DFT results

titania [No. 139] by HSE → calculated energy band gap 5.03 eV; vs experiment: TiO2 (phase not stated): band gap = 3.03 eV (0 K, direct)
AuPdAgIn [Pmmm] by GGA-PBEsol → calculated energy band gap 0.00 eV
InGaAl2P2Sb2 [No. 3] by HSE → calculated energy band gap 0.95 eV
RuPt4 [No. 166] by optB88-vdW → calculated energy band gap 0.00 eV
YAlO3 [Pnma], at 9 GPa by DD-r2SCANH → calculated energy band gap 8.71 eV
Ca3MgTe4 [No. 221] by TM → calculated energy band gap 0.55 eV
InAlSe3 [No. 155] by TPSS → calculated energy band gap 0.36 eV
HfZr3Cu2 [No. 99] by r2SCAN+rVV10 → calculated energy band gap 0.00 eV
Al4AsSbBi2 [No. 10], at 0.5 GPa by LDA → calculated energy band gap 0.00 eV
K5H4Cl [No. 71] by r2SCANh → calculated energy band gap 4.70 eV
Sr4SnS5 [No. 166] by HSE → calculated energy band gap 2.44 eV
HfZr2B2 [C2/m] by r2SCAN+SOC → calculated energy band gap 0.00 eV
dinickel germanide [No. 194], +0.5% biaxial strain in the (11-20) plane by HSE → calculated energy band gap 0.00 eV
TiSTe [No. 166] by rVV10 → calculated energy band gap 0.00 eV
palladium selenite [No. 11], -0.8% biaxial strain in the (001) plane by r2SCAN+rVV10 → calculated energy band gap 1.31 eV; vs experiment: PdSeO3 (P21/m): optical gap = 2.71 eV (nanostructure, 2 layers, UV-vis absorption)
SrPbTe2 [No. 166] by HSE → calculated energy band gap 2.14 eV
VSnSSe3 [No. 8], on the lattice of ZrSnSSe3 by HSE06+D3(BJ) (remark: doubtful) → calculated energy band gap 0.26 eV
ScTi2N3 [Immm] by GGA-PBEsol → calculated energy band gap 0.00 eV
Ca2MgPd2 [No. 71] by HSEsol → calculated energy band gap 0.00 eV
In2Ga6Se7S [No. 156], +0.5% biaxial strain in the (0001) plane by r2SCAN-L → calculated energy band gap 0.93 eV
Cu2SiS2Te [No. 44], at 8 GPa by GGA-PBEsol → calculated energy band gap 0.61 eV
Sc2O2Se [No. 164] by GGA-PBEsol → calculated energy band gap 0.99 eV
CsKGaInCl6 [No. 146] by GGA-PBEsol → calculated energy band gap 1.49 eV
Cd2SnS2Te [No. 156] by GGA-PBEsol → calculated energy band gap 0.00 eV